Computed values

Formula; Symmetry; Theory; Computed lowest direct bandgap [eV]; Density ρ [g cm⁻³]; Energy above the convex hull of competing phases [meV/atom]; experiment
chalcopyrite MgSiP2; I-42d; r2SCANh; 2.08; 2.29; -78; band gap = 2.34 eV (chalcopyrite, UV-vis-NIR transmittance), density = 2.29 g/cm³ (chalcopyrite, from lattice constants)